First-principles data

Compound & Space group & System & Functional & Remark & Highest zone-center phonon [cm⁻¹] & measured \\
\hline
ZnInAlO$_{4}$ & Imma, #74 & - & MACE-MPA-0 (machine-learned potential) & without LO-TO splitting & 622 & - \\
ordered ZnTe$_{0.25}$Se$_{0.75}$ & P$\bar{4}$3m, #215 & - & PET-OMAD-S (machine-learned potential) & without LO-TO splitting & 203 & - \\
ordered W$_{0.5}$Mo$_{0.5}$SSe & P3m1, #156 & - & PBE+D3(BJ) & without LO-TO splitting & 438 & - \\
alpha-Zr & - & +3% biaxial strain in (10$\bar{1}$0), no Poisson relaxation & EAM (force field) & without LO-TO splitting & 178 & - \\
MgZnO2 & P3m1 & -1% uniaxial strain along [0001] & SevenNet-l3i5 (machine-learned potential) & without LO-TO splitting & 510 & - \\
CoBrCl & - & two-dimensional (2D) nanosheet & PBEsol & without LO-TO splitting & 250 & - \\
wurtzite InAs & - & +3% biaxial strain in (0001), no Poisson relaxation & GFN1-xTB (tight binding) & without LO-TO splitting & 212 & InAs (P63mc): highest zone-centre phonon = 217.2 cm⁻¹ (nanostructure, 78 K, Raman scattering) \\
TiO2 & P42/mnm & on the lattice of GeO2 & PBE & without LO-TO splitting & 880 & unstrained TiO2 (rutile, P42/mnm): highest zone-centre phonon = 826 cm⁻¹ (Raman-active B2g mode) \\
3C-SiC & F$\bar{4}$3m, #216 & -1.2% axial strain in the [001] direction & GFN1-xTB (tight binding) & without LO-TO splitting & 693 & unstrained SiC (3C (zinc blende), F-43m): highest zone-centre phonon = 797.5 cm⁻¹ (292 K, FTIR reflectance) \\
In7GaP6As2 & Pm & - & MACE-MPA-0+D3(BJ) (machine-learned potential) & without LO-TO splitting & 343 & - \\
α-cristobalite SiO2 & P41212 & at 12 GPa & PBEsol & without LO-TO splitting & 1126 & SiO2 (P41212) at ambient pressure: highest zone-centre phonon = 1196 cm⁻¹ (powder, infrared spectroscopy) \\
1T-HfS2 & P-3m1 & -1% biaxial strain in the (0001) plane & PBE+D3(BJ) & without LO-TO splitting & 339 & unstrained HfS2 (1T, P-3m1): highest zone-centre phonon = 340.2 cm⁻¹ (300 K, Raman scattering) \\
GaAlPSb & Pmm2 & - & PET-OMAD-S (machine-learned potential) & without LO-TO splitting & 394 & - \\
wurtzite CdS & P63mc & - & MACE-MPA-0+D3(BJ) (machine-learned potential) & without LO-TO splitting & 289 & CdS (F-43m): highest zone-centre phonon = 246 cm⁻¹ (film, 4.1 nm, 100 K, in situ resonant Raman) \\
Ti2Ga & P63/mmc & at 2.5 GPa & PET-OMat-S (machine-learned potential) & without LO-TO splitting & 297 & - \\
chalcopyrite ZnGeP$_{2}$ & I$\bar{4}$2d, #122 & - & PBEsol & without LO-TO splitting & 386 & highest zone-centre phonon = 399 cm⁻¹ (optical phonon spectroscopy) \\
NaRb3H4 & Pmmm & - & PET-OMat-S (machine-learned potential) & without LO-TO splitting & 792 & - \\
Zn4GeSiO8 & I-4 & - & MACE-MPA-0 (machine-learned potential) & without LO-TO splitting & 836 & - \\
BiSbTe3 & - & sheet & PBE & without LO-TO splitting & 157 & - \\
Pt$_{4}$NiAl$_{5}$ & P3m1, #156 & - & SevenNet-l3i5 (machine-learned potential) & without LO-TO splitting & 326 & - \\
W$_{5}$Mo$_{2}$ & Fmmm, #69 & - & PBE & without LO-TO splitting & 243 & - \\
NaSr$_{2}$SiI & P4mm, #99 & +1% axial strain in the [001] direction & PBEsol & without LO-TO splitting & 265 & - \\
ScTlS$_{2}$ & P6$_{3}$/mmc, #194 & +2.4% biaxial strain in (10$\bar{1}$0), no Poisson relaxation & PBE & without LO-TO splitting & 338 & - \\
ordered Ba$_{0.5}$Ca$_{0.5}$F$_{2}$ & P4/mmm, #123 & - & PBE & without LO-TO splitting & 351 & - \\
ordered Al$_{0.5}$Ga$_{0.5}$P & P$\bar{4}$m2, #115 & -2.25% axial strain in the [110] direction & PET-OMAD-S (machine-learned potential) & without LO-TO splitting & 429 & - \\
MnGaSe$_{2}$I & P2/m, #10 & - & MACE-MPA-0 (machine-learned potential) & not the ground state; without LO-TO splitting & 223 & - \\
Mn$_{6}$NaZnN$_{2}$ & P4/mmm, #123 & - & SevenNet-0 (machine-learned potential) & without LO-TO splitting & 646 & - \\
CoO & P4$_{2}$/mmc, #131 & - & PET-OMat-S (machine-learned potential) & doubtful: it relaxed to a cell whose proportions differ from the given one's by over 8%; without LO-TO splitting & 545 & CoO (distorted rocksalt, antiferromagnetic, Fm-3m): highest zone-centre phonon = 363.1 cm⁻¹ (single crystal, 8 K, infrared reflectivity) \\
ZrSi$_{5}$C$_{6}$ & P3m1, #156 & - & PBEsol & without LO-TO splitting & 894 & - \\
KNbS$_{3}$ & R3m, #160 & - & LDA & without LO-TO splitting & 398 & - \\
B1 BaS & - & -1% axial strain in the [001] direction & PBEsol & without LO-TO splitting & 161 & unstrained BaS (Fm-3m): highest zone-centre phonon = 150 cm⁻¹ (infrared reflection TO mode) \\
CdB$_{4}$Si & Pmmm, #47 & - & PET-MAD-S 1.6 (machine-learned potential) & without LO-TO splitting & 845 & - \\